Calculated properties

At the band alignment (HSE06, as a correction to r²SCAN+U) level, the (20-1) surface of Pb2WO5 [C2/m] (against: InP) shows a ΔE$_{c}$ relative to InP (HSE06) of 1.31 eV, a HSE06 VBO for holes coming from InP of 1.33 eV and a lower of the HSE06 electron and hole injection barriers from InP of 1.31 eV.
According to r2SCAN, Gd$_{6}$MnPo$_{2}$ [P-62m] has a formation energy of -0.60 eV per atom.
According to r2SCAN, the (001) surface of ScCuZn [Amm2] has a surface formation energy of 1.42 J/m^2.
At the r²SCAN+rVV10 level, GaAl2Sb3 [Cc] shows a percentage area of the main crystallographic form in the equilibrium habit of 26 %.
At the r²SCAN+rVV10 level, a (11-20) slab of CdAl$_{4}$P$_{4}$Se [R3m] shows an IP of 5.85 eV.
At the r2SCAN level, a (131) slab of Ti$_{6}$ON$_{5}$ [C2/m] shows a surface formation energy of 1.46 J/m^2.
At the r²SCAN+rVV10 level, a (331) slab of LiRhAl$_{2}$ [Fm-3m] shows a work function of 3.99 eV.
At the r2SCAN level, MoMn$_{8}$Ni$_{9}$Al$_{18}$ [C2/m] shows a cell volume per atom of 12.8 Å³/atom.
According to r2SCAN, the (10-11) surface of Ag24S8ClF7 [R3] has a surface formation energy of 0.27 J/m^2.
According to the study of adsorption in HSE06 (starting from r²SCAN's structures), a (0001) slab of Nb$_{4}$W$_{3}$ [R-3m] (remark: on one of two sides that nearly tie) has an E$_{ads}$(H) from HSE06 of -0.89 eV, an E$_{ads}$(N) from HSE06 of -2.21 eV and an E$_{ads}$(H) − E$_{ads}$(N) (HSE06) of 1.32 eV.
According to r2SCAN, Ti$_{6}$InBi [Pm-3] has a maximum atomic magnetic moment μ$_{max}$ of 0.81 Bohr magnetons, a μ_0M_s of 0.54 T, a modulus of the electron spin polarization P(E$_{F}$) of 7 % and an energy gain of the FM state over the most stable alternative spin configuration of 14 meV per magnetic atom.
At the r2SCAN level, a (10-11) slab of SrCu$_{3}$Si$_{2}$ [P6/mmm] shows a surface formation energy of 0.84 J/m^2.
According to HSE06, lanthanum diselenide [P2$_{1}$/c] has a calculated smallest direct gap of 1.25 eV and a calculated band gap with SOC of 0.66 eV. Experiment gives LaSe2 (P21/c) a band gap of 1.06 eV (film, optical transmission).
According to r²SCAN+U+rVV10 (on a learned potential's structures, which DFT didn't relax again where its forces were small, with any size correction from that potential's own relaxations), Na$_{2}$FeCl$_{4}$ [Pbam] (ion: Na, by: vacancy, directions: 1) has a Na vacancy migration barrier along the lowest-energy path of 0.21 eV.
According to r2SCAN, NaAuGe [Imm2] has a density of 8.07 g cm⁻³, a decomposition energy ΔE$_{d}$ (compound minus competing phases) of -46 meV atom⁻¹, an E$_{coh}$ per atom of 3.12 eV per atom and a N(E$_{F}$) of 0.26 per eV per atom.
According to r2SCAN, iridarsenite (iridium diarsenide) has a density of 10.73 g cm⁻³, a decomposition energy ΔE$_{d}$ (compound minus competing phases) of -115 meV atom⁻¹ and an E$_{coh}$ per atom of 4.84 eV per atom. Measurements on it find a density of 10.86 g/cm³ (300 K).
At the RPBE level, a (11-2) slab of ordered Ta$_{0.5}$Nb$_{2.5}$C$_{2}$ [C2/m] shows a DFT (RPBE) adsorption energy for H* of -1.00 eV, an adsorption energy of OH calculated with the RPBE functional of -1.798 eV and a ΔE_H* − ΔE_OH* from RPBE of 0.80 eV.
At the HSE06 level, SrY2O4 [Pnma] shows a calculated smallest direct gap of 5.31 eV. Experiment gives it a band gap of 6.1 eV (vacuum-ultraviolet reflectance).
At the r2SCAN level, Ti$_{3}$CAs [Cmcm] shows a density of 5.59 g cm⁻³, a decomposition energy ΔE$_{d}$ (compound minus competing phases) of -44 meV atom⁻¹, an E$_{coh}$ per atom of 5.94 eV per atom and a N(E$_{F}$) of 0.46 per eV per atom.
According to r²SCAN+rVV10, a (110) slab of CsAuSnS$_{3}$ [P4/mcc] has a surface formation energy of 0.34 J/m^2.
At the r2SCAN level, purple bronze TlMo$_{6}$O$_{17}$ shows a shear elastic modulus of 40 GPa and a Young's modulus of 100 GPa.
At the r2SCAN level, Hf$_{3}$Zr$_{2}$Ni$_{2}$ [C2/c] shows a formation energy of -0.23 eV per atom.
At the r2SCAN level, a (100) slab of Ca$_{6}$Ga$_{7}$O$_{16}$ [I-43d] shows a surface formation energy of 0.74 J/m^2.
At the r2SCAN level, a (0001) slab of Zr$_{2}$O [P-31m] shows a surface formation energy of 1.68 J/m^2.
According to r2SCAN, Pr$_{2}$GeAs [Cmcm] has a cell volume per atom of 27.4 Å³/atom.
At the HSE06 level, Mg$_{4}$HfN$_{4}$ [P-1] shows a calculated band-gap energy of 2.34 eV.
At the RPA on RPBE's orbitals, for r²SCAN+rVV10's lowest face level, Sr2(O2)F2 [C2/m] shows a surface formation energy calculated within the random-phase approximation (RPA) of 0.49 J/m^2.
At the HSE06 level, La$_{32}$PN$_{31}$ [Pm-3m] shows a calculated band-gap energy of 0.67 eV.
According to r2SCAN, a (201) slab of FeSi-type ZrSb has a surface formation energy of 1.19 J/m^2.
According to r2SCAN, the (101) surface of Li2MgGeTe4 [I-4] (remark: may be polar) has a surface formation energy of 0.37 J/m^2.
At the r2SCAN level, MnCo5Ga2 [P4/mmm] shows a cell volume per atom of 11.6 Å³/atom.
At the rev-vdW-DF2 level, a (11-21) slab of SbTe$_{2}$ [P-3m1] shows a work function of 4.83 eV.